| crystal | symmetry | case | method | result | experimental value |
|---|---|---|---|---|---|
| Na3NdO3 | Imma | - | r2SCAN meta-GGA | density 3.92 g/cm³ | - |
| MgTi2H7 | R-3m | - | DFT (PBE) | density 3.12 g/cm³; energy above competing phases 71 meV/atom; cohesive energy 3.07 eV/atom; states at Fermi level 0.40 per eV per atom | - |
| AuRhO2 | R-3m | - | r2SCAN meta-GGA | magnetic moment 0.00 μB per atom | - |
| Mo5SiP2 | I4/mcm | - | DFT (PBE) | magnetic moment 0.00 μB per atom | - |
| CaCoN | P4_2/mmc | transition: Néel | r2SCAN linear response, Monte Carlo | Néel temperature by linear response 628 K | - |
| Na2IrTeO6 | R3 | - | r2SCAN meta-GGA | volume 12.7 Å³ per atom | - |
| SnP2O6Cl2 | P-3 | - | r2SCAN+rVV10 | density 2.83 g/cm³; energy above competing phases 15 meV/atom; cohesive energy 4.74 eV/atom | - |
| NaLuS2 | R-3m | gap: HSE06, wavelength: 450, thickness: 500 | r2SCAN+rVV10 with independent particles and HSE06's gap | electronic permittivity by independent particles 4.99 | - |
| Li2SrAs2 | I4/mmm | - | HSEsol | magnetic moment 0.00 μB per atom | - |
| Ni13O14 | R-3 | - | r2SCAN+U | calculated band gap 0.00 eV | - |
| InSiSe3 | R-3 | - | r2SCAN+rVV10 | magnetic moment 0.00 μB per atom | - |
| LaNiO3 | R-3c | - | r2SCAN+U | largest atomic moment 1.23 μB; magnetisation 0.20 T; size of the spin polarisation at Fermi level 100 % | - |
| HfPdGa | P-62m | - | r2SCAN meta-GGA | bulk modulus 158 GPa | - |
| AgMnTeO6 | C2 | - | DFT (PBE) | largest atomic moment 2.19 μB; magnetisation 0.22 T; size of the spin polarisation at Fermi level 14 %; lead of parallel spins over the best other order 11 meV per magnetic atom | - |
| Lu2AgF7 | C2/m | - | HSE06 hybrid DFT | calculated least direct gap 5.53 eV; density 7.83 g/cm³; energy above competing phases 72 meV/atom | - |
| KMnNO4 | R-3 | - | r2SCAN+U | largest atomic moment 4.11 μB; magnetisation 0.00 T; lead of parallel spins over the best other order -108 meV per magnetic atom | - |
| BaGd2O4 | Pnma | - | r2SCAN meta-GGA | density 7.58 g/cm³; energy above competing phases -32 meV/atom; cohesive energy 6.54 eV/atom | - |
| Fe2O(PO4) | I4_1md | - | a study of an altermagnet's splitting in HSE06 (with r2SCAN's k-mesh correction) | mean altermagnetic splitting in HSE06 0.297 eV | - |
| Rb2PdUO5 | P4/mmm | - | HSE06 hybrid DFT | calculated least direct gap 2.93 eV | - |
| NH4PF4 | C2/m | - | r2SCAN+D4 | magnetic moment 0.00 μB per atom | - |
| ScAl3C2O2 | P3m1 | - | r2SCAN+rVV10 | magnetic moment 0.00 μB per atom | - |
| BaReO3 | Pm-3m | - | r2SCAN meta-GGA | calculated band gap 1.31 eV | - |
| calcium azide | Fddd | - | DFT (PBE) | formation energy -0.12 eV per atom | formation enthalpy 3.5 kcal/mol, or 0.0217 eV/atom (298 K) |
| barium iron molybdate | I4/mmm | double counting: following, kelvin: 600 | PBEsol+DMFT at 600 K, paramagnetic | gap of the paramagnet by DMFT 0.8 eV; paramagnet's largest lasting local moment along one axis by DMFT 3.8 μB; largest instantaneous local moment along one axis by DMFT 3.87 μB | - |
| TlAuBr3 | C2/m | - | r2SCAN+rVV10 | shear modulus 7 GPa; Young's modulus 18 GPa | - |
| TiVS2 | P-3m1 | - | r2SCAN meta-GGA | bulk modulus 89 GPa | - |
| TlI7 | P21212 | - | r2SCAN+rVV10 | volume 41.2 Å³ per atom | - |
| ordered Cd0.5Zn0.5O2H2 | Cc | - | HSE06 hybrid DFT | calculated least direct gap 3.87 eV | - |
| AcSn2Br7 | P2_1/m | - | r2SCAN+rVV10 | volume 31.6 Å³ per atom | - |
| sodium chloride | Pm-3m | - | r2SCAN meta-GGA | density 1.80 g/cm³; cohesive energy 2.91 eV/atom | NaCl (Fm-3m): cohesive energy 153 kcal/mol (six-coordinate structure); NaCl (rocksalt, Fm-3m): density 2.2 g/cm³ (298 K) |
| Y3PS3 | Pm-3m | - | r2SCAN meta-GGA | bulk modulus 83 GPa | - |
| Li2Ca | Fd-3m | - | r2SCAN meta-GGA | formation energy -0.02 eV per atom | Li2Ca (P63/mmc): formation enthalpy -8.099 kJ/mol (solution calorimetry in liquid Al) |